According to PBE0-D3(BJ)//ωB97X-D3(BJ), the gas-phase dissociative ionization e⁻ + GeH2(iBu) → GeH(iBu)⁺ + H + 2 e⁻ (remark: not checked against measurements) has an E_th (thermochemical, 0 K) of 10.12 eV.

At the r²SCAN level, an O atom (bonded to 1 In and 2 Ga; 3.14 Å from the defect) at an O vacancy (charge +2; the missing O was bonded to 1 In, 1 Ga and 1 Zn; nearest metals Zn at 2.0 Å, Ga at 2.3 Å, In at 2.5 Å, Ga at 3.1 Å and Ga at 3.3 Å) in a-InGaZnO4 (remark: not checked against measurements; a learned potential made the glass; without the cell's charged background, about 0.2 eV higher per unit of positive charge; with the core hole its sign may differ) shows an initial-state chemical shift of the O 1s binding energy from its mean in the defect-free film of 0.58 eV and a defect-induced initial-state shift in the O 1s binding energy of the same atom of 0.43 eV.

At the r²SCAN+rVV10//rev-vdW-DF2 level, the reaction W((CH3)3CN)2(N(CH3)2)2(g) + 4 SiH3Cl(g) → WSi2(s) + 2 CH3C(CH2)CH3(g) + 2 CH3NCH2(g) + 2 SiCl2(g) + 5 H2(g) + 2 NH3(g) (remark: this method missed its lab check, putting depositions too far uphill) shows a ΔE_rxn (electronic) of 4.76 eV, a ΔG_rxn (200 °C, each gas at 1 bar) of -0.97 eV, a ΔG_rxn (300 °C, each gas at 1 bar) of -2.07 eV and a ΔG_rxn (400 °C, each gas at 1 bar) of -3.18 eV.

According to r²SCAN, CsCl-type LuPd in #221 has an a-axis length of 3.416 angstrom. In experiments on it, a = 3.415 Å (diffraction).

According to LDA, (Nd + Ta)-doped rutile TiO2 (8-f.u. cell, Ti sites substituted with 1 Nd and 1 Ta) (most stable configuration found, cell and ions fully relaxed, P1 symmetry, ideal rutile axes (a ≤ b)) (remark: not checked against measurements; functionals give different forms of the rutile cell) has a cell length a of 4.642 angstrom, a b lattice parameter of 4.692 angstrom, a lattice constant c of 3.034 angstrom, a V_f.u. of 33.02 Å^3 and a largest departure of a unit-cell angle from 90° of 1.9 °.

According to transition-state theory on rev-vdW-DF2//r²SCAN+rVV10, tetrakis(dimethylamido)hafnium adsorbed on a full inhibitor layer of bis(dimethylamino)dimethylsilane (bound by SiMe2(NMe2)2 → SiC4H12N* + C2H6N*; 1.1 per nm²), less one molecule per cell, on clean TiN(100) (in-plane cell area 1.78 nm², pressure of the gas 10 Pa) (remark: not checked against measurements; with estimated vibrations) has a common logarithm of the fraction of sites occupied by the intact molecule at equilibrium at 250 °C, disregarding reactions of 0.0.

At the scalar-relativistic r²SCAN level, the Ne–La pair (neutral atoms, isolated) (energetically lowest electronic state obtained) shows an ε_HOMO(R = 1.8 Å) of -3.10 eV, an ε_HOMO(R = 2 Å) of -2.69 eV, an ε_HOMO(R = 2.2 Å) of -2.87 eV, an ε_HOMO(R = 2.4 Å) of -3.01 eV, an ε_HOMO(R = 2.6 Å) of -3.12 eV and an ε_HOMO(R = 2.8 Å) of -2.79 eV.

According to ωB97X-D3(BJ), the transition state of the gas-phase ligand exchange Rh(cod)Cp + AlH3 → RhH(cod) + AlH2Cp (singlet path, step 1 of 2; cod: 1,5-cyclooctadiene) has a distance between the Al and C atoms that become bonded in the reaction of 2.28 angstrom and a Mayer bond order for the aluminum–carbon bond established in the course of the reaction of 0.46.

At the r²SCAN + spin-orbit coupling level, beta-MgPd3 in Pm-3m (remark: not checked against measurements) shows a ρ₀ × λ, isotropic constant electron mean free path of 8.45 ×10⁻¹⁶ Ω m².

At the PBEsol on HSE06 geometries level, an interstitial B atom in α-quartz O2Si in #154 (charge +2, spin 1/2, about C1 symmetry, nucleus: B with 3 O at 1.48 to 1.54 Å and 1 Si at 2.33 Å, part of the defect and with the most spin) (remark: this charge is never the stable one) shows an isotropic hyperfine parameter a for ¹¹B of 618 MHz, a dipolar hyperfine coupling T of ¹¹B (A∥ = a_iso + 2T) of 39.2 MHz, a ¹¹B quadrupolar coupling constant C_Q of -1.71 MHz and an integrated spin magnetization in the atom's Voronoi volume of 0.697 electrons.

At the harmonic transition-state theory on rev-vdW-DF2 level, the reaction SiH2I* → SiH2* + I* on Si/Ti-terminated C54-TiSi2(131) (axes a < b < c) (remark: this method missed its lab check on barriers; no saddle was found on the path) shows a lg(k_rev/s⁻¹) at 300 °C, site-normalised, unit coverages of 7.2.

According to r²SCAN, Cu solute at the hcp Ru Σ7 (0001) twist grain boundary (one Ru atom replaced by solute per 1.33 nm² of GB, 3.2 Å from the boundary plane) (remark: this method missed its lab check) has a solute segregation energy, referenced to a substitutional site in bulk Ru (negative values favour segregation) of 0.05 eV.

At the LC-ωPBE-D3(BJ)/SMD//B3LYP-D4 with no outer waters level, the aqueous equilibrium [ZrF(H2O)7]³⁺ + F⁻ ⇌ [ZrF2(H2O)6]²⁺ + H2O (remark: the same calculation in ωB97M-V/SMD missed its lab check; the method's mean absolute error on like measurements is 8.8 log units) shows a log K for binding at 25 °C of 26.3.

According to ωB97X-D3(BJ), gaseous tfac (name: the neutral radical of the trifluoroacetylacetonato ligand) has a shortest distance between bonded carbon and hydrogen atoms of 1.094 angstrom, a largest carbon–hydrogen bond length of 1.100 angstrom, a minimum bond length d_min(C–C) of 1.450 angstrom, a longest C–C bond distance of 1.554 angstrom, a shortest distance between bonded carbon and oxygen atoms of 1.219 angstrom and a largest carbon–oxygen bond length of 1.224 angstrom.

At the LDA level, the antipolar Pbca polymorph of ZrO2 co-substituted with lanthanum (6.25% of metal sites) and aluminum (6.25% of metal sites) and compensated by oxygen vacancies (3.12% of oxygen sites) (zero pressure, one Zr28La2Al2O62 SQS) (remark: not checked against measurements) shows a minimum pseudocubic lattice parameter of 5.029 angstrom, a b_pc (a_pc ≤ b_pc ≤ c_pc) of 5.070 angstrom and a largest of the three pseudocubic cell lengths of 5.159 angstrom.

According to transition-state theory on optB88-vdW//r²SCAN+rVV10 (no better than guessing on published processes), the initial uptake of HfCl4 after the inhibitor pyridine (100 Pa; a full layer wherever it stays) on uncovered Cu(111) compared with a NH2/NH3 (3:1)-terminated AlN(0001) surface, one group per top Al atom (at 10 Pa precursor) (remark: r2SCAN+rVV10 missed its lab check on sticking probabilities; first steps on ideal surfaces, not a film's selectivity; the limits are for a further step that takes 1 s or no time; this approach missed its lab check on selectivity; uptake on Cu(111) is rough) has a lower limit of log_10[R_uptake(Cu(111))/R_uptake(AlN)] at 150 °C of -8.0, a lower limit of log_10[R_uptake(Cu(111))/R_uptake(AlN)] at 250 °C of -9.3, a lower limit of log_10[R_uptake(Cu(111))/R_uptake(AlN)] at 350 °C of -9.6, an orders of magnitude by which uptake on Cu(111) is faster than on AlN at 150 °C, upper limit of 0.0, an orders of magnitude by which uptake on Cu(111) is faster than on AlN at 250 °C, upper limit of 0.3 and an orders of magnitude by which uptake on Cu(111) is faster than on AlN at 350 °C, upper limit of 0.9.